crystal; symmetry; case; theory; remark; result; experiment
C₁₈H₁₆N₂O₄; P1̄; -1% biaxial strain in the (100) plane; rVV10; -; "strain energy 0.097 meV atom⁻¹; avg. in-plane stress (+ = tension) -0.165 GPa"; -
ErTlS₂; R3̄m; -; PBEsol+SOC; -; "density of states N(E) averaged over approximately E_F ± 0.2 eV 1.297 states/eV per atom; maximum local spin moment 2.559 μ_B; largest magnitude of the atomic orbital moment μ_L 3.900 μ_B"; -
rhombohedral tetraaluminium tricarbide; R3̄m; +3.38% shear strain between [0001] and [11-20]; DFT (r2SCAN); -; CBM effective mass 0.37 m_e; -
lithium chromite; C2/m; -; DFT-PBEsol; -; maximum local spin moment 2.606 μ_B; LiCrO2 (R-3m): ordered moment = 2.68 μB (for Cr, neutron diffraction)
NbAuIn; P6₃/mmc; on the lattice of NbAuAl; DFT (r2SCAN); -; "mean NN distance 2.688 angstrom; mean bond length between the In site and its 3 nearest neighbours 2.562 angstrom"; -
Ta7Ni6; R-3m; -; DFT (r2SCAN); -; V/N 14 Å³/atom; -
LuScC₃N₆; Cm; -; vdW-DF-cx; doubtful: it includes the strain energy of another functional's geometry; enthalpy of formation -0.9 eV per atom; -
BaCa2CdSi2O8; P-3m1; on the lattice of BaCa2MgSi2O8; HSE06+BSE; -; real part of the complex refractive index at 589 nm with excitonic effects 1.903; -